Q: What does HSE give for monoclinic Ge4Si5C3 in Cm, monoclinic (pressure: 4 GPa)?
A: The density of states within about 0.4 eV of the Fermi level is 0.200 states/eV per atom.

Q: What does GGA-PBEsol give for half-Heusler MnPtSn in F-43m?
A: The density is 10.70 g/cm³, the mean distance to the nearest neighbour is 2.649 Å, the lattice constant a is 6.118 Å and the mean distance from the Mn site to its 4 nearest neighbours is 2.649 Å.
Measurements on it find a = 6.25 Å (cubic half-Heusler, 300 K, powder XRD).

Q: What does PBEsol+DMFT give for cubic IrCoZnGa in F-43m, cubic?
A: The largest lasting moment of a d shell in the paramagnet is 0.232 μB, the largest instantaneous moment of a d shell is 1.398 μB and the mass enhancement of the quasiparticles is 1.425.

Q: What does revM11 give for tetragonal Cs2NaSbO4 in I-4, tetragonal (pressure: 1.5 GPa)?
A: The theoretical band gap is 9.89 eV.